Q: What does DFT (PBEsol) give for ordered Sn0.5Si0.5O2 [Cmmm] (under biaxial strain of -3% in the (001) plane)?
A: The energy relative to the unstrained cell is 25.98 meV/atom and the mean in-plane stress, positive in tension is -14.19 GPa.

Task: estimate the GW (G₀W₀@PBE) result for hexagonal gallium monophosphide (under biaxial strain of +0.75% in the (0001) plane).
Answer: calculated band gap 1.99 eV
In experiments on GaP (P63mc), the band gap is 2.19 eV (nanostructure, film, 10 K, photoluminescence excitation).

Q: What does LDA (VWN) give for Li2HfMoO6 [R3]?
A: The calculated smallest direct gap is 2.525 eV.

Task: estimate the CHGNet 0.3.0 (machine-learned potential) result for CoNi3Si4 [Pm] (+1% uniaxial strain along [010]) (remark: doubtful: it relaxed to a cell whose proportions differ from the given one's by over 8%).
Answer: volume 12.0 Å³ per atom

Q: What does DFT (PBE) give for In2Tl [P6/mmm] (keeping the TlBi2 lattice)?
A: The density of states within about 0.2 eV of the Fermi level is 0.557 states/eV per atom and the mean Fermi velocity is 8.787 10⁵ m/s.

Task: estimate the MACE-MPA-0 (machine-learned potential) result for ordered ZnS0.5Te0.5 [R3m].
Answer: volume 24.7 Å³ per atom

Task: estimate the DFT (PBE) result for ordered Sc0.75Al0.25N [C2/m] (shear strain of +4.5% between the [100] and [010] directions) (remark: doubtful).
Answer: mean electron mass 0.29 electron masses

Task: estimate the MACE-MPA-0 (machine-learned potential) result for Zn3As2O8 [C2/c].
Answer: volume 15.1 Å³ per atom
Experiment gives Zn3As2O8 (P21/c) a volume of 13.25 Å³/atom (diffraction).

Q: What does DFT (PBEsol) give for CoRu3 [Imm2] (uniaxial strain ε = -3% along [010])?
A: The lattice constant a is 2.687 Å, the lattice constant b is 8.066 Å, the lattice constant c is 4.582 Å, the density is 12.11 g/cm³, the mean distance to the nearest neighbour is 2.518 Å and the shortest distance from Co to its first shell of neighbours is 2.514 Å.

Q: What does DFT (PBE) give for ZnMgGe2O4 [Pm]?
A: The mean distance from the Zn site to its 4 nearest neighbours is 2.000 Å.

Q: What does MACE-MPA-0 (machine-learned potential) give for PbB2GeO6 [R-3]?
A: The lowest optical phonon at the zone centre (negative if imaginary) is 78.30 cm⁻¹.

Q: What does PET-OMAD-S (machine-learned potential) give for AlCrNbC [P-6m2] (under biaxial strain of +2.4% in the (11-20) plane)?
A: The energy relative to the unstrained cell is 14.46 meV/atom and the mean in-plane stress, positive in tension is 7.428 GPa.

Q: What does PBE+D3(BJ) give for α-tin(II) oxide [P4/nmm] (remark: without LO-TO splitting)?
A: The top optical phonon is 450 cm⁻¹.

Task: estimate the PBE+U result for Sr2TiNbO6 [P4/mmm].
Answer: density of states within about 0.2 eV of the Fermi level 0.201 states/eV per atom

Q: What does GLLB-SC give for a sheet of Ge2SSe (+2% uniaxial strain in its plane, at right angles to a shortest lattice vector, other dimensions held)?
A: The calculated smallest direct gap is 2.025 eV.

Q: What does DFT (LDA) give for GaCuBr4 [C2/m] (uniaxial strain ε = -0.5% along [010])?
A: The energy relative to the unstrained cell is 0.107 meV/atom and the uniaxial stress, positive in tension is -0.306 GPa.

Task: estimate the PET-OMAD-S (machine-learned potential) result for HfTa2CN2 [P3m1] (remark: without LO-TO splitting).
Answer: top optical phonon 664 cm⁻¹

Q: What does DFT (PBEsol) give for NiCo2RuSi8 [R3m] (under 7.5 GPa pressure)?
A: The volume is 12.7 Å³ per atom.

Task: estimate the DFT (PBE) result for GeSb2Se4 [I-4m2] (under 0.5 GPa pressure).
Answer: volume 26.3 Å³ per atom

Task: estimate the PET-MAD-S 1.6 (machine-learned potential) result for ZnZr2 [I4/mmm].
Answer: volume 20.4 Å³ per atom

Q: What does DFT (PBE) give for AlCu2Sb [Pmn21] (uniaxial strain ε = -1.5% along [001])?
A: The volume is 17.0 Å³ per atom.

Q: What does DFT (r2SCAN) give for a 2D form of tin(II) selenide (SnSe) (biaxial in-plane strain ε = +4.8%)?
A: The electron affinity is 3.40 eV.

Q: What does DFT (PBE) give for MnTiSr2O6 [P4/mmm] (under 12 GPa pressure) (remark: not the ground state)?
A: The net moment is 0.30 μB per atom.

Q: What does vdW-DF-C09 give for gamma-dimagnesium silicate?
A: The calculated band gap is 4.76 eV.
In the lab, Mg2SiO4 (forsterite, Pnma) shows a band gap of 8.4 eV (single crystal).